Computed values

compound	symmetry	lab value	theory	remark	mean atomic volume [A^3/atom]
PtCo2Fe	P4mm	-	PBEsol	-	12
CaBaO2	P4/mmm	-	HSE06	-	18
LaIrGa3	Fmm2	-	PBEsol	-	19
Lu4SeS3	Pm-3m	-	HSE06	-	20
Ti6Sn2O	Fm-3m	-	SevenNet-l3i5 (machine-learned potential)	-	16
TiZrTe4	C2/m	-	r2SCAN+D3(BJ)	-	29
In5Ti2	P4/mbm	-	r2SCAN+rVV10	-	21
Sn4Zn4Te5Se3	Cmm2	-	rev-vdW-DF2	-	30
Mn4Pt4Ni5	I4/m	-	r2SCAN	not the ground state	13
NbTaZrN	P4/nmm	-	PBEsol	-	15
michenerite (BiPdTe)	-	-	PBEsol	-	24
Rb3Li3ZnCd2S6	F222	-	PBEsol	-	23
Ta3TeSe5	Cm	-	r2SCAN+D3(BJ)	-	23
Fe2P-type Pt2Ge	-	-	PET-OMat-S (machine-learned potential)	-	16
chromic oxide	Immm	Cr2O3 (R-3c): volume 9.62 Å³/atom (diffraction)	rigid-ion Morse (force field)	not the ground state	10
hafnium germanate	P-421m	HfGeO4 (I41/a): volume 10.34 Å³/atom (diffraction)	PBEsol	-	11